First-principles data

Compound	Space group	System	Functional	Remark	Result	experimental value
hexagonal TiMoN<sub>2</sub>	P-6	Nb<sub>Mo</sub> (site 1 of 3), 11.1% Nb	DFT (LDA)	-	density of electronic states g(E) within roughly 0.4 eV on either side of the Fermi level 0.210 states/eV per atom	-
HfNb5N6	P-6m2	-	vdW-DF-C09	-	density of electronic states g(E) within roughly 0.4 eV on either side of the Fermi level 0.240 states/eV per atom	-
hexagonal WCu<sub>5</sub>	P6<sub>3</sub>22	-	DFT (r2SCAN)	-	density of electronic states g(E) within roughly 0.4 eV on either side of the Fermi level 0.636 states/eV per atom	-
Rb	Im-3m	-	WC	-	density of electronic states g(E) within roughly 0.4 eV on either side of the Fermi level 0.668 states/eV per atom	-
niobium diselenide	-	2D slab, under +0.5% of biaxial strain in its plane	DFT-PBEsol	-	density of electronic states g(E) within roughly 0.4 eV on either side of the Fermi level 0.710 states/eV per atom	-
A15 trivanadium silicide	Pm-3n	Fe<sub>V</sub>, 1 in 24	DFT (r2SCAN)	-	density of electronic states g(E) within roughly 0.4 eV on either side of the Fermi level 1.075 states/eV per atom	-
A15 Ta<sub>3</sub>Sn	-	-	DFT (LDA)	doubtful	density of electronic states g(E) within roughly 0.4 eV on either side of the Fermi level 0.919 states/eV per atom	-
monoclinic ordered Hf<sub>0.5</sub>Ti<sub>0.5</sub>Si	P2<sub>1</sub>/m	vanadium substituting for Hf, 1 in 8	DFT-PBE	-	density of electronic states g(E) within roughly 0.4 eV on either side of the Fermi level 0.403 states/eV per atom	-
InAlNSb	P3m1	-	r2SCAN+rVV10	-	density of electronic states g(E) within roughly 0.4 eV on either side of the Fermi level 0.198 states/eV per atom	-
CrB-type calcium monosilicide	Cmcm	-	r2SCAN+D3(BJ)	doubtful: the average over energy may be far from the value at the Fermi level itself, and can even change the other way	density of electronic states g(E) within roughly 0.4 eV on either side of the Fermi level 0.352 states/eV per atom	-
PtSSe	-	2D slab	optB88-vdW	-	density of electronic states g(E) within roughly 0.4 eV on either side of the Fermi level 0.004 states/eV per atom	-
Pt2Mo-type VNi2	Immm	neutral Ni vacancy, 27-atom cell	DFT (r2SCAN)	-	density of electronic states g(E) within roughly 0.4 eV on either side of the Fermi level 0.840 states/eV per atom	-
cubic NaFe<sub>4</sub>Sb<sub>12</sub>	Im-3	-	DFT-PBEsol	-	density of electronic states g(E) within roughly 0.4 eV on either side of the Fermi level 0.711 states/eV per atom; near-E<sub>F</sub> spin polarization -56.80 %; largest local spin magnetic moment μ<sub>spin</sub> 0.743 μB	ordered moment = 0.25 μB (for Fe)
Be	P63/mmc	-	DFT-PBE	-	density of electronic states g(E) within roughly 0.4 eV on either side of the Fermi level 0.066 states/eV per atom	-
HfTaNb2N4	P3m1	neutral Nb vacancy (site 2 of 2), 32-atom cell	DFT-PBEsol	-	density of electronic states g(E) within roughly 0.4 eV on either side of the Fermi level 0.290 states/eV per atom	-
trigonal NbSiC<sub>2</sub>	P3m1	N<sub>C</sub> (site 1 of 6), 5.56% N	DFT (r2SCAN)	-	density of electronic states g(E) within roughly 0.4 eV on either side of the Fermi level 0.173 states/eV per atom	-
monoclinic HfZr<sub>4</sub>C<sub>2</sub>N<sub>3</sub>	Cm	-	AM05	-	density of electronic states g(E) within roughly 0.4 eV on either side of the Fermi level 0.256 states/eV per atom	-
trigonal Sn<sub>2</sub>S<sub>2</sub>SeTe	P3m1	As<sub>S</sub> (site 1 of 2), 25% As	PBE+D3(BJ)	-	density of electronic states g(E) within roughly 0.4 eV on either side of the Fermi level 0.413 states/eV per atom	-
orthorhombic SrCu<sub>2</sub>Sb<sub>2</sub>	Cmme	Cd<sub>Sb</sub> (5-fold site), 1 in 12	DFT-PBEsol	doubtful	density of electronic states g(E) within roughly 0.4 eV on either side of the Fermi level 0.251 states/eV per atom	-
Rh	P63/mmc	-	DFT (r2SCAN)	-	density of electronic states g(E) within roughly 0.4 eV on either side of the Fermi level 1.429 states/eV per atom	-
trigonal ZrPtSe<sub>4</sub>	P-3m1	Al<sub>Pt</sub>, 1 in 4	PBE+D3(BJ)	doubtful: the average over energy may be far from the value at the Fermi level itself, and can even change the other way	density of electronic states g(E) within roughly 0.4 eV on either side of the Fermi level 0.283 states/eV per atom	-
trigonal ordered SnS<sub>1.75</sub>Te<sub>0.25</sub>	P3m1	Al<sub>Sn</sub> (site 4 of 4), 6.25% Al	r2SCAN+D3(BJ)	-	density of electronic states g(E) within roughly 0.4 eV on either side of the Fermi level 0.199 states/eV per atom	-
D019 WCo3	P63/mmc	neutral B interstitial, 24-atom cell	DFT-PBEsol	-	density of electronic states g(E) within roughly 0.4 eV on either side of the Fermi level 0.810 states/eV per atom; near-E<sub>F</sub> spin polarization -2.93 %; total spin moment m<sub>s</sub> of the cell 2.139 μB; largest local spin magnetic moment μ<sub>spin</sub> 0.184 μB	-
orthorhombic PtPd<sub>3</sub>Si<sub>2</sub>Ge<sub>2</sub>	Cmc2<sub>1</sub>	-	DFT (r2SCAN)	-	density of electronic states g(E) within roughly 0.4 eV on either side of the Fermi level 0.260 states/eV per atom; ΔE<sub>mix</sub> vs. Cmc21 PtPd<sub>3</sub>Si<sub>4</sub> and Cmc21 PtPd<sub>3</sub>Ge<sub>4</sub> 10.26 meV/atom	-
CsCl-type SiRu	-	neutral V<sub>Si</sub>, 32-atom cell	DFT-PBEsol	-	density of electronic states g(E) within roughly 0.4 eV on either side of the Fermi level 0.277 states/eV per atom	-
monoclinic AgAl	Pm	neutral Al<sub>Ag</sub> (site 3 of 4), 32-atom cell	DFT-PBEsol	-	density of electronic states g(E) within roughly 0.4 eV on either side of the Fermi level 0.321 states/eV per atom	-
orthorhombic TiTaSi<sub>4</sub>	F222	-	DFT-PBE	-	density of electronic states g(E) within roughly 0.4 eV on either side of the Fermi level 0.286 states/eV per atom	-
WTaTe4	P-6m2	-	DFT (LDA)	-	density of electronic states g(E) within roughly 0.4 eV on either side of the Fermi level 0.448 states/eV per atom	-
1T-palladium ditelluride	-	-	DFT-PBE	-	density of electronic states g(E) within roughly 0.4 eV on either side of the Fermi level 0.482 states/eV per atom	-
MoAs2	I4/mmm	neutral H interstitial, 27-atom cell	DFT (LDA)	-	density of electronic states g(E) within roughly 0.4 eV on either side of the Fermi level 0.622 states/eV per atom	-
MnP-type platinum silicide	-	-	DFT (LDA)	-	density of electronic states g(E) within roughly 0.4 eV on either side of the Fermi level 0.234 states/eV per atom	-
monoclinic TaWSe<sub>4</sub>	C2/m	-	rVV10	doubtful	density of electronic states g(E) within roughly 0.4 eV on either side of the Fermi level 0.453 states/eV per atom	-